DFT results

formula, symmetry, system, functional, remark, result, experimental value
3C-SiC, F-43m, "(110) biaxial strain, ε = +4.5%", DFT (PBEsol), -, orientationally averaged effective hole mass (harmonic average) 0.493 m₀; Voigt–Reuss–Hill shear modulus 168.8 GPa; E_VRH 374.2 GPa; E_strain 67.15 meV per atom; average in-plane stress (σxx + σyy)/2 (tensile > 0) 21.68 GPa, "unstrained SiC (3C, F-43m): hole mass 0.45 m_e; unstrained SiC (zinc blende (3C, beta), F-43m): shear modulus 192 GPa (quoted earlier experiment); unstrained SiC (β, F-43m): Young's modulus 400 GPa (ceramic)"
gamma-MoC, P-6m2, -, DFT (r2SCAN), -, basal-plane ρλ 16.01 10⁻¹⁶ Ω m²; ρ0λ along c 20.29 10⁻¹⁶ Ω m², -
orthorhombic Pd2GeSi, Pmm2, -, MACE-MPA-0 (machine-learned potential), without LO-TO splitting, maximum zone-center phonon frequency (no LO-TO splitting) 277 cm-1, -
NaPCO, R3m, -, DFT (PBE), doubtful: it relaxed to a cell whose proportions differ from the given one's by over 8%, orientationally averaged effective hole mass (harmonic average) 1.454 m₀, -
tetragonal B2NP, I-42d, "(110) biaxial strain, ε = +1%", DFT (PBEsol), -, orientationally averaged effective hole mass (harmonic average) 0.601 m₀; Voigt–Reuss–Hill shear modulus 218.5 GPa; E_VRH 496.3 GPa; E_strain 3.163 meV per atom; average in-plane stress (σxx + σyy)/2 (tensile > 0) 5.973 GPa, -
HfZr2C3, I4/mmm, -, DFT (PBEsol), -, calculated VBM–CBM gap 0.00 eV, -
hexagonal AlCu, P63/mmc, -, DFT (r2SCAN), -, ΘD (elastic) 457.6 K, -
hexagonal VTaC2, P-6m2, -, DFT (PBEsol), -, cell volume per atom 11.7 Å^3/atom, -
B1 ZrC, -, -, DFT-LDA, -, density of states N(E) averaged over approximately EF ± 0.4 eV 0.165 states/eV per atom, -
cubic WRuSi, F-43m, -, PET-OMAD-S (machine-learned potential), -, bulk modulus B0 235 GPa, -
rock-salt PbSe, -, under uniaxial strain of -1% in the [001] direction, PET-MAD-S 1.6 (machine-learned potential), -, "E_strain 1.094 meV per atom; uniaxial stress (+ tensile, − compressive) -1.177 GPa", -
B2 CoAl, -, -, DFT (r2SCAN), -, bulk modulus B0 198 GPa, bulk modulus 162 GPa
hexagonal Hf3TiB8, P6/mmm, -, PET-OMAD-S (machine-learned potential), -, Voigt–Reuss–Hill shear modulus 213.2 GPa; E_VRH 488.0 GPa; elastic constant C11 557.3 GPa; elastic constant C12 49.17 GPa; elastic constant C13 124.8 GPa; elastic constant C33 363.1 GPa, -
α-TiAu, -, -, DFT (r2SCAN), -, basal-plane ρλ 11.29 10⁻¹⁶ Ω m²; ρ0λ along c 27.02 10⁻¹⁶ Ω m², -
zinc-blende CdSe, F-43m, -0.8% biaxial strain in the (001) plane, DFT (PBEsol), -, Voigt–Reuss–Hill shear modulus 15.19 GPa; E_VRH 41.61 GPa; E_strain 0.522 meV per atom; average in-plane stress (σxx + σyy)/2 (tensile > 0) -0.321 GPa; polycrystalline Poisson's ratio ν (Hill average) 0.370, "CdSe (F-43m): Young's modulus 53 GPa (film, on GaSb (211)B substrate, nanoindentation); unstrained CdSe (P63mc): shear modulus 15.3 GPa, Poisson's ratio 0.37"
MoRuN, P4/nmm, -, vdW-DF, -, density of states N(E) averaged over approximately EF ± 0.2 eV 0.711 states/eV per atom, -